First-principles data

formula  space group  system  functional  remark  atomic volume [A^3/atom]  lab value
ScAlGa2N4  R3m  +0.8% biaxial strain in the (0001) plane  PET-MAD-S 1.6 (machine-learned potential)  -  9.7  -
Al2NP  #156  -  PET-MAD-S 1.6 (machine-learned potential)  -  14.9  -
purple gold (Al2Au)  -  uniaxially strained by -1.5% along [001]  PET-OMat-S (machine-learned potential)  -  18.5  unstrained Al2Au (Fm-3m): volume 18.00 Å³/atom (diffraction)
NbAlO4  #65  -  PET-OMat-S (machine-learned potential)  -  10.7  -
CaTeO4  #63  -  MACE-MPA-0 (machine-learned potential)  -  16.3  CaTeO4 (Pna21): volume 16.87 Å³/atom (293 K, diffraction)
Si2GeO6  #5  uniaxially strained by -1% along [010]  SevenNet-0 (machine-learned potential)  -  13.6  -
GaInO3  #161  under biaxial strain of -1.6% in the (11-20) plane  LDA  -  10.7  unstrained GaInO3 (P63/mmc): volume 11.42 Å³/atom (diffraction)
MnNaH3  #221  under biaxial strain of -1.5% in the (111) plane  PBEsol  not the ground state  9.9  -